DFT results

TiSO₅ (Pnma, #62), uniaxial [010] strain of -1% by CHGNet 0.3.0 (machine-learned potential) -> energy relative to the unstrained cell 0.428 meV/atom, uniaxial stress, positive in tension -0.979 GPa
Sr₂TiSnO₆ (P4/mcc, #124) by SevenNet-l3i5 (machine-learned potential) -> energy relative to the I4/m order 7.436 meV/atom
HgZn7Te8 (Pm) by Stillinger-Weber (force field) -> volume 29.0 Å³/atom
Fe₅Pt₂Ni₃ (P2/m, #10), at 4 gigapascals by PBE -> density of states within about 0.2 eV of the Fermi level 0.625 states/eV per atom, spin polarisation near the Fermi level -34.05 %, largest spin moment on one atom 2.676 μB
Zn₅C₂Te (P-62m, #189), under biaxial strain of -2% in the (0001) plane by BLYP+D3 -> volume 16.3 Å³/atom
FeCo6Pt (P4/mmm), +1.5% biaxial strain in the (110) plane, other dimensions held by PBEsol -> net magnetic moment 1.62 μB/atom
Ga₃As₂Sb (P3m1, #156), fixed In₃As₂Sb cell by PBEsol -> mean distance to the nearest neighbour 2.646 Å, mean distance from the Ga site to its 4 nearest neighbours 2.702 Å
NaInGeS4 (P63), at 4 GPa by LDA -> calculated smallest direct gap 1.282 eV
Pb₂HfTiO₆ (Amm2, #38) by MACE-MPA-0 (machine-learned potential) (remark: without LO-TO splitting) -> highest zone-center phonon frequency 761 cm-1
In5P3As2 (R3m) by GFN1-xTB (tight binding) -> volume 27.1 Å³/atom
chalcopyrite copper aluminum ditelluride, uniaxially strained by +2.4% along [110], zero transverse strain by HSE06 -> calculated smallest direct gap 1.821 eV; vs lab value: unstrained CuAlTe2 (I-42d): band gap = 2.18 eV (single crystal, 80 K, absorption edge from transmission and reflection)
WMo₂N₃ (P-6m2, #187) by MACE-MPA-0 (machine-learned potential) -> volume 9.9 Å³/atom
Li₅HfP₃ (C2/c, #15), under biaxial strain of -2.4% in the (001) plane by CHGNet 0.3.0+D3(BJ) (machine-learned potential) -> energy relative to the unstrained cell 4.068 meV/atom, mean in-plane stress, positive in tension -1.686 GPa
Hf₄AlGa (I422, #97) by PET-MAD-S 1.6 (machine-learned potential) -> volume 19.9 Å³/atom
paraelectric LiNbO3 (R-3c), at 10 GPa by rev-vdW-DF2 -> calculated band gap 2.65 eV; vs lab value: LiNbO3 (R3c): optical gap = 3.72 eV (single crystal, undoped)
Y₂ScInN₄ (P2/m, #10), under biaxial strain of -0.8% in the (001) plane by PBE -> hole mass (harmonic mean over directions) 0.438 m_e